First-principles data

ZrMo2Ni2B4 (Immm, No. 71)
functional: r2SCAN meta-GGA
formation energy: -0.51 eV per atom

RbRa2Ta3O10 (Amm2, No. 38)
functional: HSE06 hybrid DFT
formation energy: -2.90 eV per atom

Ca3Mn5N8 (P-4, No. 81)
functional: r2SCAN meta-GGA
formation energy: -0.68 eV per atom

calcium manganite (Imma, No. 74)
functional: r2SCAN+U
formation energy: -2.53 eV per atom
measured: CaMnO3 (Pnma): formation enthalpy -1238 kJ/mol (powder)

Li5FeN3 (Cc)
functional: r2SCAN meta-GGA
formation energy: -0.50 eV per atom

rubidium oxide (P21/c, No. 14)
functional: r2SCAN+rVV10
formation energy: -1.10 eV per atom
measured: Rb2O (Fm-3m): formation enthalpy -78.9 kcal/mol (marked doubtful in source)

strontium magnesium tungstate (P21/c, No. 14)
functional: r2SCAN meta-GGA
formation energy: -3.02 eV per atom

aluminum selenide (Cc, No. 9)
functional: r2SCAN+rVV10
formation energy: -0.99 eV per atom
measured: formation enthalpy -566.8 kJ/mol (powder, 298 K, tabulated standard enthalpy of formation)

Li2Nd2Si3 (Cmcm, No. 63)
functional: DFT (PBE)
formation energy: -0.62 eV per atom

nickel diselenide (Pa-3, No. 205), spin-paired calculation
functional: r2SCAN+rVV10
formation energy: -0.28 eV per atom
measured: NiSe2 (Pa-3): formation enthalpy -26 kcal/mol (298 K)

SbAs3Te6 (Pm, No. 6)
functional: r2SCAN+D3
formation energy: -0.01 eV per atom

Cs3Co2F9 (P1, No. 1)
functional: r2SCAN+U
formation energy: -2.60 eV per atom

Lu3Ru9Ga2B4 (P6/mmm, No. 191)
functional: r2SCAN meta-GGA
formation energy: -0.46 eV per atom

KZrTe2 (R3m, No. 160)
functional: r2SCAN+rVV10
formation energy: -1.17 eV per atom

Y3Co4B4N3 (I4/mmm, No. 139)
functional: DFT (PBE)
formation energy: -0.96 eV per atom

KCu4Se3 (P4/mmm, No. 123)
functional: r2SCAN+rVV10
formation energy: -0.45 eV per atom

Li4NiCu7Si4 (P-43m, No. 215)
functional: r2SCAN meta-GGA
formation energy: -0.24 eV per atom

Cs4Ag4Te3Cl2 (P3m1, No. 156)
functional: r2SCAN meta-GGA
formation energy: -1.07 eV per atom

Fr3AuSn4 (Imm2)
functional: r2SCAN meta-GGA
formation energy: -0.35 eV per atom

CsNaNiP2 (Cmcm, No. 63)
functional: r2SCAN meta-GGA
formation energy: -0.56 eV per atom

double perovskite cesium sodium iron chloride
functional: r2SCAN+rVV10
formation energy: -1.92 eV per atom

Ta3Ir13P2 (P4/mmm)
functional: r2SCAN meta-GGA
formation energy: -0.66 eV per atom

Zn4Fe4N7 (F-43m, No. 216)
functional: r2SCAN meta-GGA
formation energy: 0.05 eV per atom

Ca2Ir3Pt3B4 (P6/mmm, No. 191)
functional: r2SCAN meta-GGA
formation energy: -0.61 eV per atom

LaCoGe (P213, No. 198)
functional: DFT (PBE)
formation energy: -0.57 eV per atom

CoMnTi2O6 (P1)
functional: r2SCAN+U
formation energy: -2.63 eV per atom

Fe3Ir2 (P-3m1, No. 164)
functional: r2SCAN meta-GGA
formation energy: -0.05 eV per atom

Y7As3 (P63mc)
functional: r2SCAN meta-GGA
formation energy: -1.02 eV per atom

Fe12NiN4 (Im-3, No. 204)
functional: r2SCAN meta-GGA
formation energy: 0.01 eV per atom

Ag2VF6 (P-1, No. 2)
functional: r2SCAN+U
formation energy: -2.24 eV per atom

MnTi6TeO16 (Fmmm, No. 69)
functional: r2SCAN+U
formation energy: -2.84 eV per atom

LiCu2P2 (I4/mmm, No. 139)
functional: r2SCAN meta-GGA
formation energy: -0.39 eV per atom